When tetragonal CsKY2Cd2N4 (I-42m, No. 121) is calculated with HSE06@PBE, the calculated min. direct gap is 2.065 eV.
We ran DFT-PBEsol on tetragonal Cs2CuBiF6 (P4/mmm, No. 123) (remark: doubtful: the gap is so narrow that the bands may be crossed or inverted) and found that its calculated min. direct gap is 0.102 eV.
In the lab, GeO2 (rutile, P42/mnm) shows an optical gap of 5.35 eV (direct-allowed transition). We ran GW (G0W0@PBE) on pyrite-type GeO2 and found that its calculated min. direct gap is 1.677 eV.
When orthorhombic BaZnF4 (Cmc2_1, No. 36) is calculated with PBE+U, the calculated min. direct gap is 5.181 eV.
As measured, Al0.5In0.5N (alloy, wurtzite, P63mc) has an optical gap of 2.56 eV (film, sputtered on sapphire, degenerate n-type 10^20-10^21 cm-3, Burstein-Moss shifted). We ran DFT (LDA) on rhombohedral AlInN2 (R-3m, No. 166) (+1.5% uniaxial strain parallel to [0001]) and found that its calculated min. direct gap is 2.293 eV.
Measurements on unstrained CuCl (F-43m) find a band gap of 3.35 eV (bulk). When wurtzite CuCl ((0001) biaxial strain, ε = +3%) is calculated with GW (G0W0@LDA), the calculated min. direct gap is 1.740 eV.
Experimentally, In3AlP4 (alloy, P63mc) has a band gap of 2.05 eV (nanostructure, 300 K, cathodoluminescence). When orthorhombic In3AlP4 (Amm2, No. 38) (+1% uniaxial strain parallel to [010]) is calculated with HSE06@PBE, the calculated min. direct gap is 1.584 eV.
When trigonal GaAlSb2 (P3m1, No. 156) is calculated with GW (G0W0@LDA), the calculated min. direct gap is 0.693 eV.
We ran hybrid DFT (HSE06) on monoclinic Pb4SSe2Te (C2/m, No. 12) (+1% uniaxial strain parallel to [010]) and found that its calculated min. direct gap is 0.832 eV.
We ran hybrid DFT (HSE06) on cubic ScAl3N4 (Pm-3m, No. 221) and found that its calculated min. direct gap is 3.428 eV.
We ran GLLB-SC on rhombohedral BiSbTe3 (R3m, No. 160) and found that its calculated min. direct gap is 0.339 eV.
When orthorhombic Pb2MgSSe2 (Immm, No. 71) is calculated with DFT-PBEsol, the calculated min. direct gap is 1.016 eV.